First-principles data

compound  symmetry  case  expt.  theory  remark  volume [Å³/atom]
ordered Ge₀.₂₅Si₀.₇₅  No. 156  +2.4% isotropic strain within the (0001) plane  -  WC  -  21.6
In3P2As  P-3m1  -1% uniaxial strain along [0001]  -  PET-MAD-S 1.6 (machine-learned potential)  -  21.4
AlGa₂N₃  No. 36  -  -  PBEsol  -  11.1
TlOCl  Pmmn  -  -  r2SCAN+D4  -  21.2
LaCdO2Br  I4mm  -  -  r2SCAN  -  21.5
Mn₂CaAs₂  No. 164  +3% isotropic strain within the (0001) plane  -  PBEsol  not the ground state  18.8
Sr4Se3S  Pm-3m  -  -  r2SCAN  -  30.1
AgNa2BiBr6  R3  -  -  r2SCAN+D3(BJ)-ATM  -  30.1
ordered W₀.₇₅Mo₀.₂₅S₀.₅Se₁.₅  No. 156  +1.5% isotropic strain within the (0001) plane  -  optPBE-vdW  -  21.5
TiRhCo2  I4/mmm  at 4.5 GPa  -  PBEsol  -  11.8
Sn₃Mo₂Sb  No. 42  -  -  r2SCAN  -  20.7
HP3-SiS₂  -  -  volume 21.34 Å³/atom (diffraction)  r2SCAN  -  22.3